First-principles data

DFT-PBEsol predicts that AgCu3Al2 (Cmmm) (remark: without LO-TO splitting) has a highest-frequency Γ mode without LO–TO splitting of 332 1/cm. DFT-PBEsol gives PbSn4Te5 (R-3m) an incompressibility of 47 GPa. vdW-DF2 gives Co3In2Ge (Cmmm) an average DOS within approximately ±0.2 eV of the Fermi level of 0.838 states/eV per atom. DFT-PBEsol gives ScTiCo4Al2 (P4/mmm) a formation energy per atom of -0.59 eV atom⁻¹. LDA+SOC gives ZrZn (Pm-3m) (remark: doubtful) an average Fermi velocity of 2.962 10⁵ m/s. DSH+SOC predicts that BeCdGe2As4 (I-4) (uniaxially strained by +2% along [001], zero transverse strain) has a computed lowest direct bandgap of 0.888 eV. DFT-r2SCAN gives TaRu3 (I4/mmm) (fixed WRu3 cell) a basal-plane ρe-ph at 300 K of 15.74 μΩ-cm, a c-axis electron-phonon resistivity at 300 K of 14.60 μΩ-cm, an EPC constant λ of 0.694 and an electron mean free path at 300 K of 4.350 nm. SevenNet-0 (machine-learned potential) predicts that ScZnGa5 (P4/mmm) has an arithmetic mean of the Voigt and Reuss shear moduli of 4.80 GPa, an E_Hill of 14.03 GPa, a c11 of 61.96 GPa, a c12 of 53.68 GPa, a c13 of 57.04 GPa and a c33 of 71.61 GPa. DFT-PBEsol gives CdAl4As4Te (R3m) (fixed CdAl4P4Te cell) a computed bandgap energy of 0.37 eV. DFT-PBEsol predicts that Rb2BaCd2O4 (C2/m) (fixed Cs2BaCd2O4 cell) (remark: without LO-TO splitting) has a highest-frequency Γ mode without LO–TO splitting of 471 1/cm. DFT-r2SCAN predicts that Ta2V3Mn (R-3m) has a cell volume per atom of 14.4 A^3/atom. vdW-DF-cx predicts that Sn4PbGeSi2 (I-4) has an average DOS within approximately ±0.4 eV of the Fermi level of 0.092 states/eV per atom. DFT-r2SCAN gives MgAg2PbS4 (P-42m) an average DOS within approximately ±0.2 eV of the Fermi level of 0.180 states/eV per atom. rVV10 predicts that TiMoSeTe3 (P3m1) has an average DOS within approximately ±0.2 eV of the Fermi level of 0.342 states/eV per atom, an arithmetic mean of the Voigt and Reuss shear moduli of 14.12 GPa, an E_Hill of 37.56 GPa, a c11 of 73.64 GPa, a c12 of 40.28 GPa and a c13 of 18.41 GPa. SevenNet-l3i5 (machine-learned potential) predicts that LiInSeS (I212121) (remark: without LO-TO splitting) has a highest-frequency Γ mode without LO–TO splitting of 341 1/cm. evGW0@r²SCAN gives GaAl2As3 (C2221) (fixed GaAl2P3 cell) a computed lowest direct bandgap of 1.723 eV. DFT-r2SCAN predicts that ScZrSnN (P63mc) has a computed bandgap energy of 0.00 eV. MACE-MPA-0 (machine-learned potential) predicts that ZrFe4Au (F-43m) (-1.5% biaxial (001) strain at constant perpendicular cell length) (remark: without LO-TO splitting) has a highest-frequency Γ mode without LO–TO splitting of 235 1/cm. DFT-HSE06 gives MgHfNi4 (F-43m) a cell volume per atom of 13.0 A^3/atom. DFT-PBEsol predicts that Sc2InGaN4 (R3m) (+2.4% [0001] uniaxial strain) has a cell volume per atom of 11.2 A^3/atom. r²SCAN+D3(BJ) predicts that double perovskite Ba2YSbO6 (remark: without LO-TO splitting) has a highest-frequency Γ mode without LO–TO splitting of 770 1/cm. DFT-PBEsol predicts that SrAl (I4/mmm) (on the lattice of BaAl) has an average DOS within approximately ±0.2 eV of the Fermi level of 0.684 states/eV per atom. DFT-HSE06 predicts that Cu2HgSnS4 (I-42m) has a computed lowest direct bandgap of 0.730 eV. In experiments on Cu2HgSnS4 (I-42m), the band gap is 0.9 eV (powder, diffuse reflectance). DFT-HSE06 predicts that AlN (P42/mnm) (+1.5% [110] uniaxial strain) has a computed lowest direct bandgap of 5.194 eV. When AlN (F-43m) is measured, the smallest direct gap is 5.93 eV (film, spectroscopic ellipsometry). DFT-PBEsol predicts that MoIr2CuAl4 (P4mm) (remark: without LO-TO splitting) has a highest-frequency Γ mode without LO–TO splitting of 427 1/cm. vdW-DF-cx gives wurtzite InP (P63mc) (remark: without LO-TO splitting) a highest-frequency Γ mode without LO–TO splitting of 324 1/cm. As measured, InP (zinc blende, F-43m) has a highest zone-centre phonon of 305 cm⁻¹ (single crystal, 300 K, Raman scattering). SevenNet-l3i5 (machine-learned potential) predicts that kesterite-type Cu2ZnGeTe4 has a formation energy per atom of -0.20 eV atom⁻¹. DFT-PBEsol gives In2Au3As5 (R3m) (fixed In2Au3Sb5 cell) an average DOS within approximately ±0.2 eV of the Fermi level of 0.680 states/eV per atom. optB88-vdW gives Mn2FeNi9 (P-3m1) a computed bandgap energy of 0.00 eV. DFT-HSE06 gives Ag2CdHfSe2Te2 (Fmm2) a formation energy per atom of -0.61 eV atom⁻¹. PET-OMAD-S (machine-learned potential) gives Y4Si3Ge5 (C2) an arithmetic mean of the Voigt and Reuss shear moduli of 24.36 GPa, an E_Hill of 66.25 GPa, a frequency of the highest optical mode at Γ in the computed cell of 339.4 1/cm, an energy of mixing ΔE_mix (reference states: YSi2 and YGe2, both in space group I41/amd) of 14.83 meV atom⁻¹, a νH of 0.360 and a longitudinal wave speed cL in a polycrystal of 4.502 km s⁻¹. DFT-r2SCAN gives Fe2Pd4CuPt (Cmmm) (under 4 GPa) (remark: without LO-TO splitting) a highest-frequency Γ mode without LO–TO splitting of 250 1/cm.